Within r²SCAN, rhombohedral Mg2LaTaO6 in R-3 (uniaxial [11-20] strain of +3%) (remark: doubtful) is found to have a hole mass (harmonic mean over directions) of 2.632 m_e.
Within GGA-PBEsol, tetragonal AuAlSiO4 in I-4 is found to have a hole mass (harmonic mean over directions) of 3.983 m_e.
Within rVV10, triclinic C5H10N10O2 in P-1 (at 0.5 gigapascals) (remark: doubtful: the cell isn't fully relaxed) is found to have a hole mass (harmonic mean over directions) of 4.693 m_e.
Within r²SCAN, tetragonal BeCdSiO4 in I-4 is found to have a hole mass (harmonic mean over directions) of 1.884 m_e, a shear modulus (Hill average) of 56.47 GPa, a Young's modulus (Hill average) of 146.4 GPa, an elastic constant C11 of 219.8 GPa and an elastic constant C12 of 104.6 GPa.
Within GGA-PBEsol, Ga3Al5PAs7 in Pm (+1.6% uniaxial strain along [001]) is found to have a hole mass (harmonic mean over directions) of 0.185 m_e, an energy relative to the unstrained cell of 2.157 meV/atom and a uniaxial stress, positive in tension of 1.965 GPa.
Mg2GaVO6 in R3 was studied in WC, where its hole mass (harmonic mean over directions) equals 1.248 m_e.
hexagonal CsSrCO3F in P-6m2 (-3% (11-20) biaxial strain, out-of-plane dimension fixed) was studied in GLLB-SC (remark: doubtful), where its hole mass (harmonic mean over directions) equals 2.742 m_e.
Within r2SCAN+D3(BJ), monoclinic C3H9BrSn in P21/m (remark: doubtful) is found to have a hole mass (harmonic mean over directions) of 2.800 m_e.
Within r2SCAN+D3(BJ), monoclinic Sn3SiS4Se4 in P2/m (+0.75% equibiaxial strain in (100)) is found to have a hole mass (harmonic mean over directions) of 0.958 m_e, an energy relative to the unstrained cell of 1.274 meV/atom and a mean in-plane stress, positive in tension of 1.175 GPa.
Within mBEEF, monoclinic Te2SeSO8 in Cm (uniaxial [100] strain of -2.4%) is found to have a hole mass (harmonic mean over directions) of 3.317 m_e.
Within GGA-PBEsol, AgGaSe2 in P42/m is found to have a hole mass (harmonic mean over directions) of 0.656 m_e and a median energy of the optical transitions of 5.159 eV.
Within r²SCAN, orthorhombic CaMgSn2O6 in Pmn21 (remark: doubtful) is found to have a hole mass (harmonic mean over directions) of 4.272 m_e.
monoclinic SnGa4S7 in Pc (+1% equibiaxial strain in (001)) was studied in GGA-PBEsol, where its hole mass (harmonic mean over directions) equals 1.363 m_e, its energy relative to the unstrained cell equals 0.975 meV/atom and its mean in-plane stress, positive in tension equals 0.769 GPa.
triclinic C18H10Cl2O2Se2 in P-1 (at 1 gigapascals) was studied in rVV10 (remark: doubtful), where its hole mass (harmonic mean over directions) equals 4.526 m_e.
Within HLE16, orthorhombic Cu4Zn2SiGeSe4Te4 in Amm2 (remark: doubtful: the gap is so narrow that the bands may be inverted) is found to have a hole mass (harmonic mean over directions) of 0.241 m_e.
trigonal CdMgSe2 in P3m1 was studied in r²SCAN, where its hole mass (harmonic mean over directions) equals 0.512 m_e.
trigonal Cd5MgSSe5 in P3m1 was studied in HLE17, where its hole mass (harmonic mean over directions) equals 0.513 m_e.
Within mBJ, Pb4Hf3O10 in I4/mmm is found to have a hole mass (harmonic mean over directions) of 0.710 m_e.
hexagonal In2TeSe in P-6m2 was studied in r2SCAN+D3(BJ), where its hole mass (harmonic mean over directions) equals 0.138 m_e.
monoclinic Cd2SnSe3S in Cm (uniaxial [001] strain of +1.2%) was studied in r²SCAN, where its hole mass (harmonic mean over directions) equals 0.446 m_e, its energy relative to the unstrained cell equals 0.425 meV/atom and its uniaxial stress, positive in tension equals 0.451 GPa.
Within WC, La2Sn2O7 in Fd-3m is found to have a hole mass (harmonic mean over directions) of 1.064 m_e.
monoclinic PbBi2Te2Se2 in P2/m (ε = +3% along [100], all other strain components zero) was studied in revTPSS, where its hole mass (harmonic mean over directions) equals 0.351 m_e.
orthorhombic BaBiCuSe3 in Cmcm was studied in r²SCAN (remark: doubtful), where its hole mass (harmonic mean over directions) equals 1.415 m_e.
Sr3Ga3Ge2TaO14 in P321 (+1% biaxial strain in the (0001) plane) was studied in HSE06 (remark: doubtful), where its hole mass (harmonic mean over directions) equals 3.041 m_e.
Zn2HgS3 in P1 was studied in r2SCAN+rVV10, where its hole mass (harmonic mean over directions) equals 0.571 m_e.
cubic Li4HF3 in Pm-3m (uniaxial [111] strain of -0.75%) was studied in HSE06 (remark: doubtful: the differences between the cells may be largely numerical noise or rounding), where its hole mass (harmonic mean over directions) equals 2.078 m_e.
As measured, unstrained CuAlO2 (delafossite 3R, R-3m) has a hole mass of 0.9 m_e (single crystal, in the basal plane, 300 K, ARPES). Within GGA-PBEsol, 3R-copper(I) aluminate (uniaxial [0001] strain of -1%) (remark: doubtful) is found to have a hole mass (harmonic mean over directions) of 2.462 m_e.
monoclinic ZrPtS4 in P2/m (ε = +1% along [001], all other strain components zero) was studied in rVV10 (remark: doubtful), where its hole mass (harmonic mean over directions) equals 0.648 m_e.
monoclinic AsS2 in C2/m was studied in rev-vdW-DF2, where its hole mass (harmonic mean over directions) equals 0.432 m_e.
Within HSE06, monoclinic K2AuGaF6 in C2/m (remark: doubtful) is found to have a hole mass (harmonic mean over directions) of 8.709 m_e.
Within TASK, rhombohedral Rb3VSeTe3 in R3m (lattice parameters set to Rb3NbSeTe3 values) is found to have a hole mass (harmonic mean over directions) of 1.017 m_e.
Within HLE16, Cd2HgS2Te in Imm2 (remark: doubtful) is found to have a hole mass (harmonic mean over directions) of 0.750 m_e.